Calculated properties

At the SevenNet-0 (machine-learned potential) level, N₃NbTi₂ in P3̄m1, trigonal (under biaxial strain of -1.2% in the (0001) plane) shows a volume per atom of 10.0 Å^3/atom.
According to DFT-PBEsol, Ru₂Ta₃ in P4/mmm, tetragonal (4.5 GPa) has a volume per atom of 15.6 Å^3/atom.
At the DFT-PBEsol level, MgZnHf2O6 in R3 (-0.5% biaxial strain in the (11-20) plane) shows a volume per atom of 11.3 Å^3/atom.
At the DFT-PBE level, AlBNP in P3m1, trigonal (under biaxial strain of +2% in the (0001) plane) shows a volume per atom of 12.0 Å^3/atom.
At the PET-OMat-S+D3(BJ) (machine-learned potential) level, ordered Cd₀.₅Zn₀.₅S in P3m1, trigonal shows a volume per atom of 22.2 Å^3/atom.
At the DFT-PBE level, CoPt₂Si₄Ti in Pm, monoclinic (uniaxial [010] strain of -1.5%) shows a volume per atom of 14.6 Å^3/atom.
At the DFT-r2SCAN level, zinc-blende CGe (uniaxial [111] strain of +3.6%) shows a volume per atom of 12.3 Å^3/atom.
According to DFT (LDA), S₃Zr in P2₁/m, monoclinic (under biaxial strain of +2% in the (001) plane) has a volume per atom of 20.1 Å^3/atom.
According to SevenNet-l3i5 (machine-learned potential), CoO₆Zn₅ in P3m1, trigonal has a volume per atom of 12.4 Å^3/atom.
At the DFT-PBEsol level, wurtzite MgO in P63mc (-0.8% uniaxial strain along [1-100]) shows a volume per atom of 11.8 Å^3/atom. In the lab, unstrained MgO (Fm-3m) shows a volume of 9.34 Å³/atom (diffraction).
At the CHGNet 0.3.0+D3(BJ) (machine-learned potential) level, 19H-CSi in P3m1, trigonal (under biaxial strain of +2.4% in the (0001) plane) shows a volume per atom of 10.6 Å^3/atom. When unstrained CSi (P3m1) is measured, the volume is 10.34 Å³/atom (diffraction).
According to DFT-PBEsol, L12 Rh₃Ta in Pm3̄m, cubic has a volume per atom of 14.2 Å^3/atom. In experiments on it, the volume is 14.38 Å³/atom (diffraction).